Task: estimate the LDA result for CHf4N3 [Pm-3m, cubic].
Answer: average DOS within approximately ±0.4 eV of the Fermi level 0.249 states/eV per atom and mixing energy relative to HfN and HfC in the Fm-3m structure -43.47 meV atom⁻¹

Task: estimate the r²SCAN result for a neutral vacancy on the P sublattice (next to 3 Mo, 2 Ta and 1 W) in Mo2P4TaW [Amm2, orthorhombic] (24-atom cell).
Answer: average DOS within approximately ±0.4 eV of the Fermi level 0.508 states/eV per atom

Task: estimate the r²SCAN result for CoNiAl2 [P4/mmm].
Answer: average DOS within approximately ±0.4 eV of the Fermi level 0.516 states/eV per atom

Task: estimate the r²SCAN result for neutral Cu on the In site (4-fold site) in CuIn5Se8 [F-43m, cubic] (28-atom cell).
Answer: average DOS within approximately ±0.4 eV of the Fermi level 0.497 states/eV per atom

Q: What does MS2 give for Na3CoF6 [Fm-3m] (remark: doubtful)?
A: The average DOS within approximately ±0.4 eV of the Fermi level is 0.390 states/eV per atom and the spin polarisation of the electronic states near the Fermi level is -95.44 %.

Q: What does GGA-PBE give for Sb substituting for Ta in TaWS3Se [P3m1] (1 in 4)?
A: The average DOS within approximately ±0.4 eV of the Fermi level is 0.239 states/eV per atom.

Q: What does GGA-PBEsol give for Ti3Zr2 [Cm, monoclinic]?
A: The average DOS within approximately ±0.4 eV of the Fermi level is 1.268 states/eV per atom.

Q: What does GGA-PBEsol give for a neutral vacancy on the O sublattice (next to 6 Mg) in CuMg3O4 [Pm-3m, cubic] (32-atom cell)?
A: The average DOS within approximately ±0.4 eV of the Fermi level is 0.261 states/eV per atom.

Task: estimate the GGA-PBEsol result for W substituting for Zr in HfZrTi2N4 [Pmmm] (1 in 4).
Answer: average DOS within approximately ±0.4 eV of the Fermi level 0.388 states/eV per atom

Task: estimate the GGA-PBE result for a Mg-for-Li substitution in Hg3Li [P6_3/mmc, hexagonal] (under +1.2% of biaxial strain in the (0001) plane, 25% Mg) (remark: doubtful).
Answer: average DOS within approximately ±0.4 eV of the Fermi level 0.271 states/eV per atom

Q: What does AM05 give for AsBiNi2P2 [P2_1, monoclinic]?
A: The average DOS within approximately ±0.4 eV of the Fermi level is 0.367 states/eV per atom.

Q: What does GGA-PBEsol give for a Mo-for-W substitution (site 2 of 2) in Si8TaW3 [P4/mmm, tetragonal] (1 in 6)?
A: The average DOS within approximately ±0.4 eV of the Fermi level is 0.227 states/eV per atom.

Task: estimate the GGA-PBE result for a neutral vacancy on the N sublattice (6-fold site) in BN3Zn3 [P4/mmm, tetragonal] (28-atom cell).
Answer: average DOS within approximately ±0.4 eV of the Fermi level 0.101 states/eV per atom

Task: estimate the GGA-PBEsol result for HfN2Zr [P4/nmm, tetragonal].
Answer: average DOS within approximately ±0.4 eV of the Fermi level 0.313 states/eV per atom

Q: What does GGA-PBE give for PRuSc [P-62m, hexagonal]?
A: The average DOS within approximately ±0.4 eV of the Fermi level is 0.358 states/eV per atom.

Task: estimate the GGA-PBEsol result for a Mg-for-Au substitution (next to 2 Ag, 6 Au and 4 Pd) in AgAu2Pd [P2/m, monoclinic] (12.5% Mg).
Answer: average DOS within approximately ±0.4 eV of the Fermi level 0.302 states/eV per atom

Q: What does vdW-DF-cx give for a neutral vacancy on the Ge sublattice in Ge2MoSi4W2 [Fmm2, orthorhombic] (27-atom cell)?
A: The average DOS within approximately ±0.4 eV of the Fermi level is 0.375 states/eV per atom.

Q: What does RPBE give for a neutral vacancy on the In sublattice in FeInO3 [P6_3/mmc, hexagonal] (30-atom cell)?
A: The average DOS within approximately ±0.4 eV of the Fermi level is 0.364 states/eV per atom, the spin polarisation of the electronic states near the Fermi level is -37.04 %, the net spin magnetisation per cell is 21.01 μB and the maximum site-projected spin moment is 2.946 μB.

Q: What does GGA-PBE give for O substituting for C (next to 2 Hf and 4 Zr) in HfZr4C2N3 [Cm] (1 in 6)?
A: The average DOS within approximately ±0.4 eV of the Fermi level is 0.271 states/eV per atom.

Task: estimate the AM05 result for BaCuO3 [P6_3/mmc, hexagonal].
Answer: average DOS within approximately ±0.4 eV of the Fermi level 0.773 states/eV per atom and maximum site-projected spin moment 0.000 μB

Q: What does revPBE+D3(BJ) give for a Ge-for-P substitution (next to 1 B) in AlBP2 [C2/m, monoclinic] (25% Ge) (remark: doubtful)?
A: The average DOS within approximately ±0.4 eV of the Fermi level is 0.116 states/eV per atom.

Task: estimate the GGA-PBEsol result for PdRuSi4 [R-3m, rhombohedral].
Answer: average DOS within approximately ±0.4 eV of the Fermi level 0.355 states/eV per atom

Task: estimate the PBE+D3(BJ) result for Bi substituting for Te in WHfS2Te2 [P-6m2] (1 in 8).
Answer: average DOS within approximately ±0.4 eV of the Fermi level 0.381 states/eV per atom

Q: What does r²SCAN give for a Mo-for-Ti substitution in CNTiZr [P4/mmm, tetragonal] (1 in 8)?
A: The average DOS within approximately ±0.4 eV of the Fermi level is 0.323 states/eV per atom.

Q: What does r2SCAN+D3(BJ)+SOC give for Nb5S8Se8W3 [P1, triclinic] (remark: doubtful)?
A: The average DOS within approximately ±0.4 eV of the Fermi level is 0.433 states/eV per atom.

Q: What does GGA-PBE give for neutral Pd on the Zn site in PdTi2Zn [P4/mmm, tetragonal] (under +2% of biaxial strain in the (001) plane, 32-atom cell)?
A: The average DOS within approximately ±0.4 eV of the Fermi level is 1.173 states/eV per atom.

Task: estimate the LDA result for CsMn2P2 [I4/mmm, tetragonal].
Answer: average DOS within approximately ±0.4 eV of the Fermi level 0.688 states/eV per atom, spin polarisation of the electronic states near the Fermi level -59.47 % and maximum site-projected spin moment 2.035 μB
Measurements on it find an ordered moment of 2.94 μB (for Mn, 3.5 K, neutron powder diffraction).

Q: What does GGA-PBE give for a Sc-for-Y substitution in AuCu4Y [F-43m, cubic] (1 in 4)?
A: The average DOS within approximately ±0.4 eV of the Fermi level is 0.493 states/eV per atom.

Q: What does GGA-PBE give for Pd4Sb4Te3Se [R3]?
A: The average DOS within approximately ±0.4 eV of the Fermi level is 0.434 states/eV per atom.

Q: What does GFN1-xTB (tight binding) give for Nb substituting for W (site 1 of 2) in TaW2MoS8 [Pmm2] (25% Nb)?
A: The average DOS within approximately ±0.4 eV of the Fermi level is 0.456 states/eV per atom.

Q: What does GGA-PBE give for AlC2HfTa2 [P-6m2, hexagonal]?
A: The average DOS within approximately ±0.4 eV of the Fermi level is 0.360 states/eV per atom.

Q: What does optB88-vdW give for Al3C3In [P-6m2, hexagonal]?
A: The average DOS within approximately ±0.4 eV of the Fermi level is 0.246 states/eV per atom.